First-principles data

1. LiSrF3 (R-3c, no. 167): PBE0 atomic volume 11.6 Å3/atom
2. CsGaCl4 (I-4): r2SCAN+rVV10 atomic volume 29.3 Å3/atom; vs experimental value: CsGaCl4 (Pnma): volume = 31.91 Å³/atom (diffraction)
3. GdTaPt6 (Fm-3m, no. 225): r²SCAN atomic volume 16.4 Å3/atom
4. silver copper selenide (AgCuSe) (P212121, no. 19): r2SCAN+rVV10 atomic volume 18.6 Å3/atom; vs experimental value: AgCuSe (Pmmn): volume = 17.57 Å³/atom (diffraction)
5. Na6Ni3Sn7O20 (P21/m, no. 11): r2SCAN+U atomic volume 13.0 Å3/atom
6. magnesium metatitanate (MgTiO3) (R3, no. 146), non-spin-polarized: r2SCAN+U atomic volume 10.3 Å3/atom; vs experimental value: MgTiO3 (R-3): volume = 10.25 Å³/atom (diffraction)
7. KMn4NCl6 (P3): r2SCAN+U atomic volume 24.9 Å3/atom
8. La6Ge3I5 (C2/m, no. 12): r2SCAN+rVV10 atomic volume 36.2 Å3/atom; vs experimental value: volume = 35.78 Å³/atom (diffraction)
9. RbTlBr3 (P4/mmm, no. 123): r2SCAN+rVV10 atomic volume 34.1 Å3/atom
10. Na3MnNH2 (P4/nmm, no. 129): r2SCAN+rVV10 atomic volume 13.8 Å3/atom
11. ZnSc2S4 thiospinel: HSE atomic volume 20.7 Å3/atom
12. Ra2LaBiO6 (R-3, no. 148): r²SCAN atomic volume 17.6 Å3/atom